Calculated properties

Formula & Symmetry & Case & Functional & Remark & Result & measured \\
\hline
TaNb3 & Pm-3n & - & GGA-PBEsol & - & lowest optical phonon at the zone centre (negative if imaginary) 69.61 cm⁻¹ & - \\
MnFeCo3Ni3 & #47 & - & LDA & - & lattice constant a 3.397 Å; lattice constant b 3.470 Å; lattice constant c 6.824 Å; density 9.569 g/cm³; mean distance to the nearest neighbour 2.403 Å & - \\
InGa2As3 & #186 & - & r²SCAN & - & shear modulus (Hill average) 38.37 GPa; Young's modulus (Hill average) 96.26 GPa; elastic constant C11 119.2 GPa; elastic constant C12 42.02 GPa; elastic constant C13 29.57 GPa & - \\
theta-triiron carbide & - & [001] axis strained uniaxially by -1% & LDA & - & theoretical band gap 0.00 eV & unstrained Fe3C (Pnma): band gap = 0 eV (a metal, no gap) \\
zinc-blende aluminum monophosphide & #216 & - & GFN1-xTB (tight binding) & - & bulk modulus 69 GPa & bulk modulus = 95 GPa \\
α-titanium & #194 & - & PET-MAD-S 1.6 (machine-learned potential) & - & volume 17.4 Å³/atom & volume = 17.66 Å³/atom (diffraction) \\
NaAgO & F-43m & +2% biaxial strain in the (001) plane & PET-MAD-S 1.6 (machine-learned potential) & without LO-TO splitting & highest zone-center phonon 240 cm-1 & - \\
YTi2TaO8 & #119 & - & MACE-MPA-0 (machine-learned potential) & without LO-TO splitting & highest zone-center phonon 876 cm-1 & - \\
Cu2InGaO4 & #10 & - & GGA-PBE & doubtful & hole mass (harmonic mean over directions) 1.179 m_e & - \\
YSc2N3 & #164 & biaxially strained by +2% in the (10-10) plane & LDA & - & density of states within about 0.2 eV of the Fermi level 0.030 states/eV per atom & - \\
PtAuNi2Si2 & #156 & - & LDA & - & volume 13.5 Å³/atom & - \\
SnSi11 & #8 & biaxially strained by -1.5% in the (001) plane & GGA-PBEsol & - & energy relative to the unstrained cell 4.950 meV/atom; mean in-plane stress, positive in tension -2.501 GPa & - \\
FeScO3 & #155 & - & r²SCAN & not the ground state; doubtful: it includes the strain energy of another functional's geometry & formation energy -2.68 eV/atom & - \\
Cu2ZnHfS4 & #82 & [110] axis strained uniaxially by -1% & PET-OMAD-S (machine-learned potential) & - & volume 19.2 Å³/atom & - \\
Hf3VC4 & #221 & - & r²SCAN & - & Poisson's ratio (Hill average) 0.197; longitudinal speed of sound in a polycrystal 6.790 km/s; transverse speed of sound in a polycrystal 4.170 km/s; elastic Debye temperature 604.3 K & - \\
Ta2W2CN3 & #123 & at p = 8 GPa & r²SCAN & - & volume 10.3 Å³/atom & - \\
Hf2ZrTiO8 & #160 & at p = 8 GPa & GGA-PBEsol & - & hole mass (harmonic mean over directions) 0.740 m_e & - \\
GeSi2 & P3m1 & -2.4% biaxial strain in the (11-20) plane & HSE06 & - & theoretical band gap 0.61 eV & - \\
WMo2Si6 & #21 & biaxially strained by -3% in the (001) plane & GGA-PBE & - & longest distance from Mo to its first shell of neighbours 2.608 Å; strain normal to the (001) plane 2.001 % & - \\
Hg6S3Se2Te & #8 & - & PET-OMAD-S (machine-learned potential) & without LO-TO splitting & highest zone-center phonon 261 cm-1 & - \\
wurtzite AlSb & P63mc & +2% biaxial strain in the (10-10) plane & GGA-PBE & - & energy relative to the unstrained cell 7.493 meV/atom; mean in-plane stress, positive in tension 1.962 GPa & - \\
MnCoSSe & #187 & - & GGA-PBE & doubtful & density 6.068 g/cm³; mean distance to the nearest neighbour 2.458 Å; lattice constant a 3.566 Å; lattice constant c 22.35 Å; mean distance from the Mn site to its 8 nearest neighbours 2.659 Å & - \\
LiOH & R3m & - & MACE-MPA-0+D3(BJ) (machine-learned potential) & - & shear modulus (Hill average) 31.86 GPa; Young's modulus (Hill average) 81.63 GPa; energy relative to the Cmcm structure -10.60 meV/atom & - \\
Sn2GeCdO4 & - & sheet, on the lattice of Sn2GeZnO4 & r²SCAN & doubtful & ionization potential 4.50 eV & - \\
Ba2BiVO6 & #123 & - & HSE06 & - & magnetic moment 0.13 μB/atom & - \\
Y3Sc2Al3N8 & #8 & - & GGA-PBEsol & doubtful & hole mass (harmonic mean over directions) 0.811 m_e & - \\
YLuO3 & P-3m1 & - & RPBE & - & theoretical band gap 4.21 eV & - \\
ZnCo2S4 & Fd-3m & -1.2% biaxial strain in the (110) plane & PET-OMAD-S (machine-learned potential) & - & energy relative to the unstrained cell 2.683 meV/atom; mean in-plane stress, positive in tension -2.458 GPa & - \\
Ba2LaNbO6 & #12 & biaxially strained by -2% in the (001) plane & GGA-PBEsol & - & longest distance from Ba to its first shell of neighbours 2.768 Å; strain normal to the (001) plane 2.095 % & - \\
Pb7Si3 & #160 & - & GGA-PBEsol & - & formation energy 0.42 eV/atom & - \\
iron diiodide & - & atomically thin sheet, uniaxial Δa/a0 = -1%, with a the shortest lattice vector & GGA-PBEsol & - & density of states within about 0.2 eV of the Fermi level 1.125 states/eV per atom; spin polarisation near the Fermi level -96.65 %; largest spin moment on one atom 3.355 μB; energy relative to the unstrained cell 0.513 meV/atom; uniaxial stress, positive in tension -0.380 N/m & - \\
elemental selenium & #221 & - & revPBE & doubtful: it includes the strain energy of another functional's geometry & energy relative to the C2/m structure 7.10 meV/atom & - \\